Computed values

GeSi2O6 [C222], -0.75% biaxial strain in the (001) plane
functional: PBEsol
calculated VBM–CBM gap: 4.59 eV

Mg2Pb2SeTe3 [Fmm2], on the lattice of Mg2Cd2SeTe3
functional: PBEsol
calculated VBM–CBM gap: 0.00 eV

GaIn₂N₃ [Cm]
functional: HSE06+D4
calculated VBM–CBM gap: 1.06 eV

AgGaS2 [I-42d], on the lattice of AgGaSe2
functional: HSE06@PBE
calculated VBM–CBM gap: 1.80 eV
lab value: unstrained AgGaS2 (I-42d): band gap = 2.56 eV

Ag2CuAl [Pmm2], on the lattice of Ag2CuSn
functional: r2SCAN
calculated VBM–CBM gap: 0.00 eV

ClIn₂P [P6̄m2]
functional: GW (G0W0 from PBE)
calculated VBM–CBM gap: 1.11 eV

Ba₃Hf₂O₉Zr [P4/mmm], +1.5% uniaxial strain along [001]
functional: HSE06@PBE
calculated VBM–CBM gap: 5.22 eV

AsCsI₂Sr₂ [P6̄m2]
functional: PBE
calculated VBM–CBM gap: 0.67 eV

STe₅Zn₆ [P31m]
functional: PBEsol
calculated VBM–CBM gap: 1.06 eV

O₂Ti [Fm3̄m], on the lattice of ZrO2
functional: LDA
calculated VBM–CBM gap: 0.83 eV
lab value: unstrained O2Ti (phase not stated): band gap = 3.2 eV (pure)

TlBiS2 [R-3m], at 1 GPa
functional: GLLB-SC
calculated VBM–CBM gap: 1.14 eV
lab value: TlBiS2 (R-3m) at ambient pressure: band gap = 0.4 eV

GeLi₈O₆ [R3̄], +0.8% biaxial strain in the (0001) plane
functional: GLLB-SC
calculated VBM–CBM gap: 7.10 eV

MoSTe, 2D sheet, +1% biaxial strain in its plane
functional: HSE06@PBE
calculated VBM–CBM gap: 1.43 eV

B₂C₂MnRh₃ [P6̄m2], -2.4% uniaxial strain along [0001]
functional: PBE
calculated VBM–CBM gap: 0.00 eV

C₂N₂Nb₃Ti [R3m]
functional: PBEsol
calculated VBM–CBM gap: 0.00 eV

ordered Sc₀.₈In₀.₂N [C2/m], +1.6% biaxial strain in the (001) plane, other dimensions held
functional: WC
calculated VBM–CBM gap: 0.67 eV

WSeTe [P63mc]
functional: r2SCAN
calculated VBM–CBM gap: 0.80 eV

AlAs
functional: GW (G0W0 from LDA)
calculated VBM–CBM gap: 1.95 eV
lab value: band gap = 2.16 eV

CN₂V₂W [Pm]
functional: PBEsol
calculated VBM–CBM gap: 0.00 eV

Li₂NbO₆Ta [R3̄], +2.4% biaxial strain in the (0001) plane
functional: PBEsol0
calculated VBM–CBM gap: 4.90 eV

SnSiO4 [Cmmm]
functional: PBEsol
calculated VBM–CBM gap: 2.14 eV

ordered Hf₀.₅Zr₀.₅Se₂, 2D sheet, +3% uniaxial strain along a shortest lattice vector
functional: HSE06
calculated VBM–CBM gap: 1.03 eV

ClInLiP [R3m], at 8 GPa
functional: GW (G0W0 from PBE)
calculated VBM–CBM gap: 1.08 eV

In₆Se₇ [P2₁/m], +1.6% uniaxial strain along [010]
functional: HSE06
calculated VBM–CBM gap: 0.50 eV
lab value: unstrained In6Se7 (monoclinic, In6Te7 type, P21/m): band gap = 0.34 eV (indirect)

BiInS₄Zn [I4̄], at 0.5 GPa
functional: HSE06
calculated VBM–CBM gap: 2.04 eV

hexagonal BN, -3% uniaxial strain along [11-20], other dimensions held
functional: PBE0@PBE
remark: doubtful: the step to a band edge, which was taken from another method's bands, may not hold here
calculated VBM–CBM gap: 5.64 eV
lab value: unstrained BN (hexagonal, P63/mmc): band gap = 6.4 eV (approximate)

NaSbTe2 [R-3m], +2.4% uniaxial strain along [0001]
functional: HSE06@PBE
calculated VBM–CBM gap: 1.16 eV
lab value: unstrained NaSbTe2 (alloy, Fm-3m): band gap = 0.47 eV

ordered Sn₀.₇₅Ge₀.₂₅O₂ [C2/m]
functional: HSE06@PBE
calculated VBM–CBM gap: 2.70 eV

ordered Ta₀.₅Nb₀.₅Bi [Pc]
functional: RPBE
calculated VBM–CBM gap: 0.00 eV

AgO₃Ta [R3̄c]
functional: HSE06@PBE
calculated VBM–CBM gap: 3.75 eV

Li2TaO2 [C2/m]
functional: PBE
calculated VBM–CBM gap: 0.00 eV

I₂MgO₆ [P3], -0.8% biaxial strain in the (0001) plane
functional: HSE06@PBE
calculated VBM–CBM gap: 4.56 eV